| crystal | space group | case | functional | remark | result | experimental value |
|---|---|---|---|---|---|---|
| hexagonal ScCo<sub>3</sub>B<sub>2</sub> | #191 | uniaxially strained by +3% along [11-20], zero transverse strain | HSE06 | - | density of states N(E) averaged over approximately E<sub>F</sub> ± 0.2 eV 0.239 states/eV per atom; strain-induced change in total energy 10.89 meV/atom; tension-positive uniaxial stress 11.65 GPa | - |
| tetragonal LaLuP<sub>2</sub> | #123 | - | PBEsol | - | density of states N(E) averaged over approximately E<sub>F</sub> ± 0.2 eV 0.117 states/eV per atom; shear modulus (VRH average) 54.08 GPa; E<sub>Hill</sub> 133.2 GPa; c<sub>11</sub> 149.3 GPa; c<sub>12</sub> 73.53 GPa; c<sub>13</sub> 24.47 GPa | - |
| tetragonal ordered LuTa<sub>0.5</sub>Nb<sub>0.5</sub>O<sub>4</sub> | #82 | - | LDA | doubtful: it includes the strain energy of another functional's geometry | ΔE<sub>mix</sub> vs. I41/a LuNbO<sub>4</sub> and I41/a LuTaO<sub>4</sub> 0.141 meV/atom | - |
| cubic LiLuRuH<sub>6</sub> | #216 | - | PET-OMAD-S (machine-learned potential) | - | bulk elastic modulus 72 GPa | - |
| tetragonal La<sub>2</sub>Bi | #139 | - | r2SCAN | - | frequency of the lowest Γ-point optical mode (negative values denote imaginary frequencies) 48.52 1/cm | - |
| rhombohedral In<sub>2</sub>C<sub>3</sub>N<sub>6</sub> | #155 | - | PBEsol | - | c<sub>33</sub> 320.7 GPa; c<sub>44</sub> 17.90 GPa; highest phonon frequency at q = 0 for the cell used in the calculation 2080 1/cm; isotropic Poisson ratio (VRH) 0.363; polycrystalline longitudinal elastic wave velocity v<sub>l</sub> 5.926 km s⁻¹; polycrystalline transverse sound velocity 2.747 km s⁻¹ | - |
| orthorhombic Co<sub>2</sub>RhNi<sub>3</sub>Zn<sub>6</sub> | #71 | - | PBEsol | - | density of states N(E) averaged over approximately E<sub>F</sub> ± 0.4 eV 0.725 states/eV per atom; shear modulus (VRH average) 74.23 GPa; E<sub>Hill</sub> 196.2 GPa; highest phonon frequency at q = 0 for the cell used in the calculation 283.7 1/cm; ΔE<sub>mix</sub> vs. Fm-3m RhNiZn<sub>2</sub> and Fm-3m CoNiZn<sub>2</sub> 4.021 meV/atom; isotropic Poisson ratio (VRH) 0.321 | - |
| tetragonal Y<sub>4</sub>Sc | #87 | at the lattice parameters of La<sub>4</sub>Sc | r2SCAN | - | phonon-induced electrical resistivity parallel to the basal plane at 300 K 103.9 μΩ·cm; ρ<sub>c</sub> (phonon-limited, 300 K) 82.14 μΩ·cm; dimensionless electron–phonon coupling λ<sub>el</sub>-ph 0.772; electron mean free path (EMFP) at 300 K 1.562 nm | - |
| CuAu-ordered Ga<sub>0.5</sub>Al<sub>0.5</sub>As | - | - | GFN1-xTB (tight binding) | - | cell volume per atom 22.8 Å3/atom | - |
| hexagonal MgAl<sub>2</sub>B<sub>6</sub> | #191 | - | PET-OMat-S (machine-learned potential) | - | bulk elastic modulus 189 GPa | - |
| rhombohedral Lu<sub>4</sub>S | #166 | - | r2SCAN | - | density of states N(E) averaged over approximately E<sub>F</sub> ± 0.2 eV 1.035 states/eV per atom | - |
| tetragonal Sc<sub>4</sub>RhIn | #123 | - | PBEsol | - | c<sub>13</sub> 71.61 GPa; c<sub>33</sub> 72.51 GPa; c<sub>44</sub> 55.19 GPa; maximum local spin moment 0.379 μ_B; isotropic Poisson ratio (VRH) 0.344; polycrystalline longitudinal elastic wave velocity v<sub>l</sub> 4.553 km s⁻¹ | - |
| tetragonal Mn<sub>3</sub>FeAl<sub>4</sub> | #123 | biaxially strained by +1.5% in the (110) plane | SevenNet-0 (machine-learned potential) | - | cell volume per atom 12.7 Å3/atom | - |
| trigonal Si<sub>5</sub>Ge | #156 | - | GFN1-xTB (tight binding) | - | frequency of the lowest Γ-point optical mode (negative values denote imaginary frequencies) 72.93 1/cm | - |
| hexagonal HgScAu<sub>2</sub>Si<sub>2</sub> | #187 | - | HSE06 | - | formation energy from the elements -0.34 eV per atom | - |
| trigonal CsPbInCl<sub>6</sub> | #149 | uniaxially strained by -2.4% along [11-20], zero transverse strain | PBEsol | - | strain-induced change in total energy 1.560 meV/atom; tension-positive uniaxial stress -0.580 GPa | - |
| monoclinic Zn<sub>2</sub>HfO<sub>4</sub> | #12 | biaxially strained by -0.5% in the (010) plane | MACE-MPA-0+D3(BJ) (machine-learned potential) | - | strain-induced change in total energy 0.421 meV/atom; average in-plane stress (tensile positive) -1.054 GPa | - |
| 2H-WSe<sub>2</sub> | - | - | LDA (VWN) | - | calculated smallest direct gap 1.482 eV | smallest direct gap = 1.73 eV (2H) |
| monoclinic AuAlS<sub>2</sub> | #15 | +1.5% (001) biaxial strain, out-of-plane dimension fixed | evGW0@PBEsol | - | calculated smallest direct gap 1.911 eV | - |
| monoclinic ordered PbMnS<sub>1.5</sub>Te<sub>0.5</sub> | #6 | - | HISS | not the ground state | calculated band gap 2.10 eV | - |
| orthorhombic MoCu<sub>5</sub> | #65 | - | PBEsol | - | frequency of the lowest Γ-point optical mode (negative values denote imaginary frequencies) -50.05 1/cm | - |
| GeCu2O4 | C2/c | +2.4% uniaxial strain along [100] | HSE06 | without LO-TO splitting | highest Γ-point phonon frequency 798 1/cm | - |
| trigonal ordered LuTlS<sub>0.5</sub>Se<sub>1.5</sub> | #156 | - | MS2 | doubtful: it includes the strain energy of another functional's geometry | formation energy from the elements -1.38 eV per atom | - |
| tetragonal MnGaGe | #129 | - | rVV10 | - | total magnetic moment per atom 0.68 μ_B/atom | saturation moment per atom = 0.5533 μB (4.2 K, saturation magnetization) |
| orthorhombic TiRuW<sub>2</sub>N<sub>4</sub> | #25 | - | r2SCAN | - | formation energy from the elements -0.48 eV per atom | - |
| orthorhombic ordered InP<sub>0.75</sub>Sb<sub>0.25</sub> | #38 | biaxially strained by -0.75% in the (100) plane | HSE06 | - | calculated band gap 0.23 eV | - |
| monoclinic HfSn<sub>2</sub>PtS<sub>8</sub> | #12 | biaxially strained by +1.5% in the (100) plane | DD-r2SCANH+SOC | - | calculated band gap 1.73 eV | - |
| rhombohedral Sb<sub>2</sub>Se<sub>2</sub>Te | #166 | under 3 GPa | HSE03 | - | calculated band gap 0.30 eV | - |
| Ba2PtO4 | Cmmm | - | PBEsol | without LO-TO splitting | highest Γ-point phonon frequency 518 1/cm | - |
| monoclinic ordered La<sub>3</sub>P<sub>2</sub>Se<sub>0.5</sub>S<sub>0.5</sub> | #12 | - | HSE06 | - | cell volume per atom 27.3 Å3/atom | - |
| L12 ZrRh<sub>3</sub> | - | - | PET-OMAD-S (machine-learned potential) | - | shear modulus (VRH average) 103.9 GPa; E<sub>Hill</sub> 268.0 GPa; c<sub>11</sub> 305.8 GPa; c<sub>12</sub> 165.6 GPa; c<sub>44</sub> 135.2 GPa; isotropic Poisson ratio (VRH) 0.290 | - |
| monoclinic Lu<sub>6</sub>As<sub>2</sub>PSb<sub>3</sub> | #12 | - | HSE12 | - | density of states N(E) averaged over approximately E<sub>F</sub> ± 0.4 eV 0.088 states/eV per atom | - |